{"compound": "MnFeGa2", "space_group": "Fm-3m", "system": "with the lattice vectors of MnFeAl2", "method": "DFT-PBEsol", "magnetic moment [μB per atom]": 0.68}
{"compound": "MnPt5", "space_group": "P4/mmm", "method": "DFT (LDA)", "remark": "not the ground state", "magnetic moment [μB per atom]": 0.61}
{"compound": "TlMnF6", "space_group": "R-3", "system": "with the lattice vectors of TlCoF6", "method": "r2SCAN+rVV10", "remark": "doubtful: the run may have ended in a false, metastable or unconverged electronic or spin state", "magnetic moment [μB per atom]": 0.25}
{"compound": "AgMn2InTe4", "space_group": "I-42m", "system": "-1.5% (001) biaxial strain", "method": "PBEsol+U", "magnetic moment [μB per atom]": 0.00}
{"compound": "Fr2MnCdBrCl5", "space_group": "Cm", "method": "SCAN+rVV10", "magnetic moment [μB per atom]": 0.50}
{"compound": "GdScO3", "space_group": "Pnma", "system": "-2% uniaxial strain along [001]", "method": "DFT-PBEsol", "magnetic moment [μB per atom]": 1.40}
{"compound": "Ba2OsInO6", "space_group": "Fm-3m", "method": "DFT-HSE06", "remark": "not the ground state", "magnetic moment [μB per atom]": 0.30}
{"compound": "MnGa2Se4", "space_group": "I-42m", "method": "PBEsol+SOC", "magnetic moment [μB per atom]": 0.00}
{"compound": "VH4O2Cl2", "space_group": "C2/m", "method": "DFT-HSE06", "remark": "not the ground state", "magnetic moment [μB per atom]": 0.33}
{"compound": "HfCoNiSi2", "space_group": "I-4m2", "method": "DFT-HSE06", "magnetic moment [μB per atom]": 0.33}
{"compound": "BaMnSnSb", "space_group": "Cmcm", "method": "DFT-PBEsol", "magnetic moment [μB per atom]": 0.72}
{"compound": "Sr3Fe2PbO9", "space_group": "P-3m1", "method": "mBEEF", "magnetic moment [μB per atom]": 0.53}
{"compound": "NiFBr", "space_group": "P2_1/m", "method": "BEEF-vdW", "magnetic moment [μB per atom]": 0.67}
{"compound": "HfFe5", "space_group": "F-43m", "system": "pressurized to 7.5 GPa", "method": "r2SCAN+rVV10", "magnetic moment [μB per atom]": 1.93}
{"compound": "Ba2RuInO6", "space_group": "Fm-3m", "system": "+1% (111) biaxial strain", "method": "DFT-r2SCAN", "remark": "not the ground state", "magnetic moment [μB per atom]": 0.30}
{"compound": "Heusler Co2MnGa", "system": "-2% (111) biaxial strain", "method": "r2SCAN+SOC", "magnetic moment [μB per atom]": 1.07, "measured": "unstrained Co2MnGa (L21 full Heusler (Cu2MnAl type), Fm-3m): saturation moment per atom = 1.012 μB (magnetometry)"}
{"compound": "Mn2CoZn", "space_group": "P4mm", "system": "at 10 GPa", "method": "DFT (LDA)", "magnetic moment [μB per atom]": 1.35}
{"compound": "NbNi2Ga", "space_group": "Fm-3m", "system": "with the lattice vectors of VNi2Ga", "method": "r2SCAN+rVV10", "magnetic moment [μB per atom]": 0.00}
{"compound": "HfVF6", "space_group": "Fm-3m", "method": "DFT-PBEsol", "magnetic moment [μB per atom]": 0.38}
{"compound": "PdMnO2", "space_group": "R-3m", "system": "on the lattice of PdCoO2", "method": "PBEsol+SOC", "magnetic moment [μB per atom]": 0.53}
{"compound": "BaErB2O6", "space_group": "R-3", "method": "DFT-PBEsol", "magnetic moment [μB per atom]": 0.40}
{"compound": "antiperovskite Gd3AlC", "method": "HSEsol", "magnetic moment [μB per atom]": 4.24}
{"compound": "LiRuBr6", "space_group": "R-3", "method": "DFT-PBEsol", "remark": "not the ground state", "magnetic moment [μB per atom]": 0.10}
{"compound": "La2MnO4", "space_group": "I4/mmm", "method": "PBEsol+SOC", "magnetic moment [μB per atom]": 0.00}